orthorhombic Pt2Mo (Immm, #71), under biaxial strain of -0.8% in the (100) plane; PET-OMat-S (machine-learned potential); V/N: 15 A^3/atom [expt.: unstrained Pt2Mo (Immm): volume 15.06 Å³/atom (diffraction)]
cubic AlNiAgTi (F-43m, #216); MACE-MPA-0 (machine-learned potential); V/N: 15 A^3/atom